Simulation summary

Au4BiGe4Sb3 (P3m1)
functional: r²SCAN
volume: 22.3 Å³/atom

Al6InP4Sb3 (Cm)
functional: GGA-PBEsol
shear modulus (Hill average): 35.06 GPa
Young's modulus (Hill average): 89.48 GPa
highest zone-centre vibration of the computed cell: 423.8 cm⁻¹
Poisson's ratio (Hill average): 0.276
Vickers hardness (empirical estimate): 5.295 GPa
longitudinal speed of sound in a polycrystal: 5.516 km/s

Zr-Ta-Ir-Rh compound Zr6Ta3Ir2Rh (Cmmm)
functional: GGA-PBEsol
lowest optical phonon at the zone centre (negative if imaginary): 38.16 cm⁻¹

AgHS (Aem2), under biaxial strain of +0.75% in the (100) plane
functional: HSE06+D3
longest distance from Ag to its first shell of neighbours: 2.370 Å
strain normal to the (100) plane: -1.036 %

BaLaNi2Sb2 (barium lanthanum nickel antimonide) (P-3m1)
functional: AM05
formation energy: -0.68 eV/atom

InGa5ScP7 (R3m)
functional: r²SCAN
remark: without LO-TO splitting
highest zone-center phonon: 402 cm-1

tellurium dioxide (Aea2)
functional: rVV10
volume: 14.7 Å³/atom
measured: TeO2 (P41212): volume = 14.66 Å³/atom (diffraction)

Cr-Co compound CrCo3 (Pm-3m), at the lattice parameters of CrPd3
functional: r²SCAN
mean distance to the nearest neighbour: 2.753 Å
mean distance from the Co site to its 12 nearest neighbours: 2.753 Å

BeZn3S4 (beryllium zinc sulfide) (P-43m), uniaxial strain ε = +0.8% along [001]
functional: GGA-PBEsol
remark: without LO-TO splitting
highest zone-center phonon: 506 cm-1

Ag2Cl2CsI (P21/m)
functional: vdW-DF-cx
formation energy: -1.16 eV/atom

Ba2InSi3 (barium indium silicide) (Cm)
functional: GGA-PBEsol
density of states within about 0.2 eV of the Fermi level: 0.344 states/eV per atom
Drude plasma energy (mean over directions): 3.560 eV
resistivity times mean free path, ρλ (mean over directions): 26.45 10⁻¹⁶ Ω m²

As2BRb3 (C2/c)
functional: MS0
volume: 35.7 Å³/atom
measured: volume = 34.62 Å³/atom (diffraction)

La-Au-Ga compound LaAuGa3 (I4mm)
functional: HSE06
density of states within about 0.2 eV of the Fermi level: 0.231 states/eV per atom

AuAlS2 (R-3m)
functional: PET-OMAD-S (machine-learned potential)
formation energy: -0.74 eV/atom

La-Au-Zn compound LaAuZn2 (R3m)
functional: GGA-PBEsol
bulk modulus: 76 GPa

NaSnP (sodium tin phosphide) (P63mc)
functional: HSE06+D3(BJ)
calculated smallest direct gap: 1.847 eV

Rb3InH6 (Fm-3m)
functional: HSE06
calculated band gap: 2.79 eV

BSiTa2 (P63/mmc)
functional: HSE06
remark: without LO-TO splitting
highest zone-center phonon: 675 cm-1

C2CsInS6 (R-3)
functional: GGA-PBEsol
elastic Debye temperature: 207.7 K

In3GaP2As2 (Amm2)
functional: RS-DDH
calculated band gap: 0.61 eV

magnesium titanate (Pnma), at the lattice parameters of MgSiO3
functional: HSE06
calculated band gap: 4.20 eV
measured: unstrained MgTiO3 (R-3): band gap = 3.7 eV (298 K)

Ca2Rh3As (calcium rhodium arsenide) (R-3m), under biaxial strain of -1% in the (0001) plane
functional: r²SCAN
lowest optical phonon at the zone centre (negative if imaginary): 96.42 cm⁻¹

Cr-Au compound CrAu5 (P4/mmm)
functional: AM05
remark: not the ground state; doubtful: it includes the strain energy of another functional's geometry
formation energy: 0.12 eV/atom

As2IrLiO6 (R3)
functional: r²SCAN
remark: doubtful: two programs disagree under PBEsol
hole mass (harmonic mean over directions): 2.609 m_e